First-principles data

Ca$_2$CuAuN (P4/mmm) by GGA-PBEsol -> softest optical mode frequency at q = 0 (negative if unstable) 45.16 cm⁻¹, basal-plane ρ$_e$-ph at 300 K 26.80 uOhm cm, phonon-limited resistivity along the c axis at 300 K 8.421 uOhm cm, electron-phonon coupling constant λ 0.275, electron MFP at 300 K 9.954 nm
C$_2$ClNO (P$\bar{1}$), at a pressure of 6 GPa by vdW-DF-cx -> softest optical mode frequency at q = 0 (negative if unstable) 113.2 cm⁻¹
AgAu2In (P4/mmm) by r²SCAN -> softest optical mode frequency at q = 0 (negative if unstable) 21.54 cm⁻¹
RhPdZnAl (P4mm), at a pressure of 12 GPa by r²SCAN -> softest optical mode frequency at q = 0 (negative if unstable) 141.5 cm⁻¹
Hg$_3$ZnSTe$_3$ (R3m), -1.2% equibiaxial strain in (11$\bar{2}$0) by SevenNet-0 (machine-learned potential) -> softest optical mode frequency at q = 0 (negative if unstable) 17.97 cm⁻¹
TaRh$_2$ (Cmmm), +1.6% equibiaxial strain in (001) by GGA-PBEsol -> softest optical mode frequency at q = 0 (negative if unstable) 90.57 cm⁻¹
TiW$_2$C$_2$ (Immm), fixed TiNb$_2$C$_2$ cell by SevenNet-0 (machine-learned potential) -> softest optical mode frequency at q = 0 (negative if unstable) 70.45 cm⁻¹
InSnS$_3$ (P$\bar{3}$1m) by r2SCAN+D3(BJ) -> softest optical mode frequency at q = 0 (negative if unstable) 56.05 cm⁻¹
InGa$_5$P$_6$ (P31m) by r²SCAN -> softest optical mode frequency at q = 0 (negative if unstable) 74.74 cm⁻¹, average lattice thermal conductivity at 300 K 57.71 W/(m·K), κ$_L$ (⊥ c, 300 K) 57.94 W/(m·K), c-axis lattice thermal conductivity at 300 K 57.26 W/(m·K), mean κ$_{lat}$ of the monoisotopic crystal at T = 300 K 60.22 W/(m·K)
In$_2$SeI$_4$ (I4/mmm) by rev-vdW-DF2 -> softest optical mode frequency at q = 0 (negative if unstable) 23.46 cm⁻¹
IrPd$_7$ (Fm$\bar{3}$m) by PET-MAD-S 1.6 (machine-learned potential) -> softest optical mode frequency at q = 0 (negative if unstable) 95.28 cm⁻¹
Sr$_2$SiO$_4$ (P2$_1$/m), at a pressure of 4 GPa by r²SCAN -> softest optical mode frequency at q = 0 (negative if unstable) 58.56 cm⁻¹, mean clamped-ion dielectric constant 3.007, directionally averaged long-wavelength refractive index 1.734; vs observed: Sr2SiO4 (P21/c) at ambient pressure: refractive index 1.722 (at 656 nm, least principal value, dispersion immersion method)